| crystal | space group | system | method | result | experimental value |
|---|---|---|---|---|---|
| GeMoO4 | I41md | (301) surface | r²SCAN | specific surface energy 1.09 J m⁻² | - |
| K$_{2}$Fe$_{5}$Se$_{5}$ | #87 | - | r²SCAN | mean atomic volume 22.8 Å³/atom | - |
| As4Se4 | P21/c | - | r²SCAN | mean atomic volume 29.3 Å³/atom | volume = 26.63 Å³/atom (diffraction) |
| Bi2SeS2 | Pnma | - | rev-vdW-DF2 | theoretical density 7.02 g/cm³; energy relative to competing phases 18 meV per atom | - |